Computed values

GGA-PBE predicts that wurtzite AlSb (P63mc) (-2.4% biaxial strain in the (0001) plane) has a calculated smallest direct gap of 1.268 eV. Experiment gives unstrained AlSb (zincblende, F-43m) a smallest direct gap of 2.22 eV.
PBE+D3(BJ) predicts that epsilon-GaTe (P-6m2) has a calculated smallest direct gap of 0.461 eV. When GaTe (P63/mmc) is measured, the smallest direct gap is 1.45 eV (film, optical transmission).
HSE gives S (P3₂21, No. 154) (+1.5% axial strain in the [1-100] direction) a calculated smallest direct gap of 3.204 eV.
GGA-PBE predicts that cubic perovskite SrTiO₃ (-1% (001) biaxial strain) has a calculated smallest direct gap of 2.197 eV. In the lab, unstrained SrTiO3 (cubic perovskite, Pm-3m) shows a smallest direct gap of 3.75 eV.
PBE0@PBE predicts that GeSi₃O₈ (P3, No. 143) (-2.4% (0001) biaxial strain) has a calculated smallest direct gap of 7.549 eV.
PBE+U predicts that HfSn₂GeO₈ (Imm2, No. 44) has a calculated smallest direct gap of 1.265 eV.
r²SCAN gives Cs₂Pb₂ClBr₅ (Fmm2, No. 42) a calculated smallest direct gap of 2.223 eV.
GGA-PBEsol predicts that InScO₃ (P3m1, No. 156) (+1.2% (11-20) biaxial strain) has a calculated smallest direct gap of 2.159 eV.
GGA-PBEsol gives cubic BaTiO3 (Pm-3m) (+0.5% uniaxial strain along [110]) a calculated smallest direct gap of 1.867 eV. In the lab, unstrained BaTiO3 (Pm-3m) shows a band gap of 3.41 eV (thermal gap from high-temperature equilibrium conductivity (above 600 C), conductivity minimum vs PO2).
GLLB-SC gives ZnSiN₂ (P3m1, No. 156) (-1.2% (0001) biaxial strain) a calculated smallest direct gap of 1.819 eV.
rSCAN gives GeCSe₄ (Cc, No. 9) (+2.25% [100]/[010] shear strain) a calculated smallest direct gap of 1.427 eV.
DFT-LDA predicts that SiGe7 (Pmm2) (remark: doubtful: the gap is so narrow that the bands may be crossed or inverted) has a calculated smallest direct gap of 0.066 eV.
HSE predicts that MgSnO₂ (Imma, No. 74) has a calculated smallest direct gap of 2.939 eV.
r²SCAN predicts that MgCd₃Zn₂O₆ (Cm, No. 8) (+1.6% (001) biaxial strain) has a calculated smallest direct gap of 0.751 eV.
GGA-PBE predicts that K4CdP2 (R-3m) has a calculated smallest direct gap of 1.035 eV.
BLYP gives TaVO₅ (P2/m, No. 10) (at 10 gigapascals) a calculated smallest direct gap of 0.904 eV.
PBE0 gives wurtzite InN (P6₃mc, No. 186) (+1.5% (0001) biaxial strain) a calculated smallest direct gap of 1.339 eV. As measured, unstrained InN (wurtzite, P63mc) has a band gap of 0.69 eV (298 K).
r²SCAN gives an isolated sheet of Hf₂SnS₆ a calculated smallest direct gap of 1.969 eV.
GLLB-SC gives Pb₂ZrTiO₆ (P4mm, No. 99) a calculated smallest direct gap of 4.522 eV.
PW91 gives Y₂GaAl₃N₆ (P3m1, No. 156) (with the lattice vectors of Sc₂GaAl₃N₆) a calculated smallest direct gap of 0.900 eV.
GW (G₀W₀@PBE) predicts that SrHfO3 (Amm2) has a calculated smallest direct gap of 5.741 eV. Experimentally, SrHfO3 (Pnma) has a band gap of 6.1 eV (film, spectroscopic ellipsometry).
HSE gives CdIn2Se2Te2 (C2) (+3% uniaxial strain along [100], other dimensions held) a calculated smallest direct gap of 1.343 eV.
GGA-PBEsol predicts that SiO₂ (P1, No. 1) (-0.5% (001) biaxial strain) has a calculated smallest direct gap of 5.713 eV. Experiment gives unstrained SiO2 (P42/mnm) an optical gap of 8.75 eV (single crystal, 290 K, optical absorption threshold).
GFN1-xTB (tight binding) gives a sheet of ZrS2 (+1.5% biaxial strain in its plane) a calculated smallest direct gap of 0.936 eV.